Q: What does PBE give for tetragonal ZrHf3Ba4O10S2 (P4mm)?
A: The atomic volume is 17 Å³ per atom.

Task: estimate the PBE+U result for tetragonal ZnFe2Na3F9 (P4/mmm).
Answer: net magnetization 0.0 Bohr magnetons per atom

Q: What does LDA give for trigonal Zn5MgO6 (P31m)?
A: The electron effective mass is 0.18 m_0.

Task: estimate the PET-OMAD-S (machine-learned potential) result for rock-salt CaS (uniaxial strain ε = -1% along [001]).
Answer: strain energy E_s 0.930 meV per atom and σ (uniaxial, tension positive) -1.352 GPa

Q: What does PBEsol give for cubic perovskite TiSrO3?
A: The atomic volume is 12 Å³ per atom.
Measurements on it find a volume of 11.91 Å³/atom (diffraction).

Task: estimate the r2SCAN result for monoclinic AlGaN2 (C2/m) (cell parameters taken from ScAlN2).
Answer: ⟨d_NN⟩ 2.131 Å and ⟨d⟩ from the Ga site to its 6 NNs 2.164 Å

Task: estimate the rev-vdW-DF2 result for trigonal PtTiSe4 (P-3m1).
Answer: atomic volume 22 Å³ per atom

Q: What does revTPSS give for Hf2Au (I4/mmm) (-2.25% uniaxial strain along [100], other dimensions held)?
A: The N(E) within ~0.2 eV of E_F is 0.345 states/eV per atom, the average Fermi velocity is 5.224 10⁵ m/s, the strain energy E_s is 7.376 meV per atom and the σ (uniaxial, tension positive) is -5.475 GPa.

Q: What does MACE-MPA-0 (machine-learned potential) give for orthorhombic Al2Co (Cmmm)?
A: The atomic volume is 13 Å³ per atom.

Q: What does PET-OMat-S (machine-learned potential) give for trigonal Ge3C (P3m1)?
A: The bulk modulus B_0 is 81 GPa.

Q: What does EDIP (force field) give for 3C-SiC (ε_biax = +1.5% in the (001) plane)?
A: The lowest zone-centre optic mode frequency (negative when imaginary) is 1072 cm⁻¹.

Task: estimate the HSE06@PBE result for InP.
Answer: calculated smallest valence-to-conduction band gap at the same k-point 1.255 eV
In experiments on it, the band gap is 1.29 eV (zinc-blende).

Task: estimate the CHGNet 0.3.0+D3(BJ) (machine-learned potential) result for TiGeO4 (P-421m) (-2.25% biaxial strain in the (001) plane, other dimensions held).
Answer: strain energy E_s 14.40 meV per atom and avg. in-plane stress (+ = tension) -10.96 GPa

Task: estimate the RPBE result for rhombohedral Co2RhNi (R-3m).
Answer: net magnetization 1.2 Bohr magnetons per atom

Task: estimate the GLLB-SC result for glaserite NaK3S2O8 (at a pressure of 5 GPa).
Answer: calculated smallest valence-to-conduction band gap at the same k-point 10.59 eV

Task: estimate the r2SCAN result for Ba2AlTaO6 (P4/mmm) (remark: doubtful: it includes the strain energy of another functional's geometry).
Answer: formation enthalpy -3.3 eV/atom